compound; space group; case; method; remark; result; measured
MgCdZn2S4; Amm2, #38; -; PBEsol; doubtful; "κl,avg (300 K) 6.330 W/m·K; isotopically pure lattice thermal conductivity κ_pure at 300 K, averaged over x, y and z 6.483 W/m·K"; -
KTaO3; Pm-3m, #221; +2% uniaxial strain along [111]; r²SCAN; without LO-TO splitting; highest-frequency Γ mode without LO–TO splitting 535 cm⁻¹; unstrained KTaO3 (Pm-3m): highest zone-centre phonon = 543 cm⁻¹ (powder, 300 K, infrared reflectivity)
KRbSnCl6; P3m1, #156; -; PBEsol; -; average volume per atom 28.7 Å3/atom; -
BaCdGe; P63/mmc, #194; -; PET-MAD-S 1.6 (machine-learned potential); -; formation energy -0.59 eV atom⁻¹; -
Ca2FeCo3Si2P2; C2, #5; -1.2% biaxial strain in the (001) plane; PET-MAD-S 1.6 (machine-learned potential); -; average volume per atom 13.9 Å3/atom; -
COSe; R3m, #160; -; HSE06+D3; -; "ρ 2.309 g/cm3; mean NN distance 1.340 Å; a-axis length 6.646 Å; cell parameter along the c axis 6.032 Å; d_avg (Se site to first-shell neighbours) 1.702 Å"; -
K2MgH3F; Immm, #71; at 1.5 GPa; DD-PBE0; -; calculated bandgap 6.44 eV; -
Zr2Nb; Cmcm; -; HSEsol; -; DOS within ~0.4 eV of EF 0.868 states/eV per atom; -